First-principles data

CaV2O6 (C2/m), -3% biaxial strain in the (001) plane by DFT-r2SCAN => lowest q = 0 optical phonon frequency ν_opt (minus sign if imaginary) 106.3 cm⁻¹, mean electronic dielectric constant ε∞ 3.842, mean long-wavelength refractive index 1.960
TaNb2Si3C6 (P3m1) by PET-MAD-S 1.6 (machine-learned potential) => lowest q = 0 optical phonon frequency ν_opt (minus sign if imaginary) 64.43 cm⁻¹
aluminum chloride (R-3) by HSE06+D3 => lowest q = 0 optical phonon frequency ν_opt (minus sign if imaginary) 114.6 cm⁻¹
WV2 (Fd-3m) by DFT-r2SCAN => lowest q = 0 optical phonon frequency ν_opt (minus sign if imaginary) 151.5 cm⁻¹
CsKNa2Te2 (P-3m1) by PET-OMAD-S+D3(BJ) (machine-learned potential) => lowest q = 0 optical phonon frequency ν_opt (minus sign if imaginary) 56.09 cm⁻¹
CaLiBi (I4/mmm) by DFT-r2SCAN => lowest q = 0 optical phonon frequency ν_opt (minus sign if imaginary) 49.15 cm⁻¹
2H-tungsten diselenide by rev-vdW-DF2 => lowest q = 0 optical phonon frequency ν_opt (minus sign if imaginary) 14.64 cm⁻¹
AgAuS2 (C2/m), uniaxial [100] strain of +2%, laterally clamped by rVV10 => lowest q = 0 optical phonon frequency ν_opt (minus sign if imaginary) 47.99 cm⁻¹
MgAg2Cu (I4/mmm), (110) plane strained biaxially by +2.4% by DFT-r2SCAN => lowest q = 0 optical phonon frequency ν_opt (minus sign if imaginary) 81.29 cm⁻¹
nickel metasilicate (R-3), uniaxial [0001] strain of -2.25%, laterally clamped by rigid-ion Morse (force field) => lowest q = 0 optical phonon frequency ν_opt (minus sign if imaginary) 182.4 cm⁻¹
SrAgSi (P63/mmc), at the lattice parameters of SrCuSi by DFT-HSE06 => lowest q = 0 optical phonon frequency ν_opt (minus sign if imaginary) 73.93 cm⁻¹
K2ZrWO6 (Fm-3m) by PET-MAD-S 1.6 (machine-learned potential) => lowest q = 0 optical phonon frequency ν_opt (minus sign if imaginary) 96.50 cm⁻¹, average κL at 300 K 6.781 W/m-K, κl,avg (300 K, no isotope scattering) 6.832 W/m-K
AgCd2TlSe4 (I-42m) by PET-OMAD-S (machine-learned potential) => lowest q = 0 optical phonon frequency ν_opt (minus sign if imaginary) 39.31 cm⁻¹, average κL at 300 K 3.640 W/m-K, κL (⊥ c, 300 K) 3.601 W/m-K, κL along the c axis at 300 K 3.719 W/m-K, κl,avg (300 K, no isotope scattering) 3.669 W/m-K
MgHgZn2S4 (R3m) by DFT-r2SCAN => lowest q = 0 optical phonon frequency ν_opt (minus sign if imaginary) 29.26 cm⁻¹
InGa3NP2As (Pmm2) by DFT-PBEsol => lowest q = 0 optical phonon frequency ν_opt (minus sign if imaginary) 72.85 cm⁻¹
HfIr2Ga (I4/mmm), (001) plane strained biaxially by -2.4% by DFT-HSE06 => lowest q = 0 optical phonon frequency ν_opt (minus sign if imaginary) 127.3 cm⁻¹
zirconium ditelluride (R-3m) by rVV10 => lowest q = 0 optical phonon frequency ν_opt (minus sign if imaginary) 19.96 cm⁻¹
In2AlP2As (P3m1), -1.5% biaxial strain in the (0001) plane by DFT-r2SCAN => lowest q = 0 optical phonon frequency ν_opt (minus sign if imaginary) 50.87 cm⁻¹, average κL at 300 K 37.72 W/m-K, κL (⊥ c, 300 K) 40.40 W/m-K, κL along the c axis at 300 K 32.36 W/m-K, κl,avg (300 K, no isotope scattering) 37.84 W/m-K
Lu2FeZnO6 (R-3) by DFT-HSE06 => lowest q = 0 optical phonon frequency ν_opt (minus sign if imaginary) -767.6 cm⁻¹
Au2NiGa (P4/mmm) by DFT-HSE06 => lowest q = 0 optical phonon frequency ν_opt (minus sign if imaginary) 61.55 cm⁻¹
vanadium tetraphosphide (C2/c), (100) plane strained biaxially by -2.4% by PET-OMat-S (machine-learned potential) => lowest q = 0 optical phonon frequency ν_opt (minus sign if imaginary) 156.0 cm⁻¹
NbTaCo (Imma) by DFT-r2SCAN (remark: doubtful: a missing or small moment may come from starting with too little spin, or none) => lowest q = 0 optical phonon frequency ν_opt (minus sign if imaginary) -45.47 cm⁻¹
BaTa2S6 (P-31m) by DFT-HSE06 => lowest q = 0 optical phonon frequency ν_opt (minus sign if imaginary) -57.17 cm⁻¹
cadmium orthogermanate (I-42m) by DFT-PBEsol => lowest q = 0 optical phonon frequency ν_opt (minus sign if imaginary) 83.30 cm⁻¹, mean electronic dielectric constant ε∞ 3.921, mean long-wavelength refractive index 1.980, optical birefringence (extraordinary minus ordinary) -0.027
RbNaBr2 (R-3m) by DFT (LDA) => lowest q = 0 optical phonon frequency ν_opt (minus sign if imaginary) 77.99 cm⁻¹, mean electronic dielectric constant ε∞ 2.926, mean long-wavelength refractive index 1.711, optical birefringence (extraordinary minus ordinary) 0.017
HfSi3CGe3 (Pmm2) by MACE-MPA-0 (machine-learned potential) => lowest q = 0 optical phonon frequency ν_opt (minus sign if imaginary) 49.63 cm⁻¹
BaTiS3 (C2/m) by DFT-PBEsol => lowest q = 0 optical phonon frequency ν_opt (minus sign if imaginary) -105.6 cm⁻¹
A15 Nb3Rh, (111) plane strained biaxially by -1% by MACE-MPA-0 (machine-learned potential) => lowest q = 0 optical phonon frequency ν_opt (minus sign if imaginary) 103.3 cm⁻¹
B20 manganese monogermanide, P = 10 GPa by CHGNet 0.3.0 (machine-learned potential) => lowest q = 0 optical phonon frequency ν_opt (minus sign if imaginary) 105.5 cm⁻¹
RuPtO4 (Cmmm), at 6 GPa by DFT-HSE06 (remark: doubtful: the run may have ended in a false, metastable or unconverged electronic or spin state) => lowest q = 0 optical phonon frequency ν_opt (minus sign if imaginary) -1300 cm⁻¹
Sc4As3S (Cmmm), at the lattice parameters of Sc4As3Se by DFT-r2SCAN => lowest q = 0 optical phonon frequency ν_opt (minus sign if imaginary) 114.5 cm⁻¹
lutetium tantalate (I41/a) by DFT-PBEsol => lowest q = 0 optical phonon frequency ν_opt (minus sign if imaginary) 75.28 cm⁻¹, mean electronic dielectric constant ε∞ 4.797, mean long-wavelength refractive index 2.190, optical birefringence (extraordinary minus ordinary) -0.059 [experiment: LuTaO4 (M'-type fergusonite, P2/a, P2/c): electronic permittivity 4.18 (ceramic, 300 K, infrared reflectivity fit)]